Task: estimate the SevenNet-0 (machine-learned potential) result for Hf₂CuH₂ (#139) (remark: doubtful: it relaxed to a cell whose proportions differ from the given one's by over 8%).
Answer: lowest optical phonon at the zone centre (negative if imaginary) 64.85 cm⁻¹

Task: estimate the PET-OMat-S (machine-learned potential) result for In₄Al₃Sb₃As₄ (#160).
Answer: energy of formation -0.20 eV/atom

Measurements on Ge0.75Sn0.25S (Pnma) find a band gap of 1.4 eV (nanostructure, diffuse reflectance).
Q: What does DFT (LDA) give for SnGe3S4 (P3m1)?
A: The theoretical band gap is 0.00 eV.

Q: What does r²SCAN+D3(BJ) give for 2Ha-TaSe₂ (+2.25% [1-100]/[0001] shear strain) (remark: without LO-TO splitting)?
A: The top optical phonon is 267 cm-1.

Task: estimate the DFT-PBEsol result for Mg₂AsH (#166).
Answer: bulk modulus 43 GPa

Q: What does PET-MAD-S 1.6 (machine-learned potential) give for Sr₂Mg₂SiGe (#99)?
A: The energy of formation is -0.58 eV/atom.

Q: What does DFT-PBEsol give for HfZnIn₂ (#12)?
A: The volume is 19.3 Å³/atom.

Q: What does DFT-HSE06 give for La₂CN₂O₂ (#164)?
A: The theoretical band gap is 5.08 eV.

Task: estimate the DFT-PBEsol result for K₂Li₂SSe (#99).
Answer: shear modulus (Hill average) 17.68 GPa, Young's modulus (Hill average) 43.97 GPa, elastic constant C11 57.83 GPa, elastic constant C12 10.72 GPa and elastic constant C13 19.30 GPa

Q: What does GW (G0W0 from r²SCAN) give for MgHg2Be2ZnS6 (Cm)?
A: The theoretical band gap is 2.67 eV.

Task: estimate the PET-MAD-S 1.6 (machine-learned potential) result for K₂AuBr₃Cl (#38).
Answer: shear modulus (Hill average) 7.99 GPa, Young's modulus (Hill average) 20.09 GPa, highest zone-centre vibration of the computed cell 232.4 cm⁻¹, Poisson's ratio (Hill average) 0.258, longitudinal speed of sound in a polycrystal 2.480 km/s and transverse speed of sound in a polycrystal 1.417 km/s

Q: What does PET-OMat-S (machine-learned potential) give for Cd3Zn2Se2Te3 (Imm2) (-2% biaxial strain in the (010) plane)?
A: The energy relative to the unstrained cell is 5.696 meV/atom and the mean in-plane stress, positive in tension is -1.478 GPa.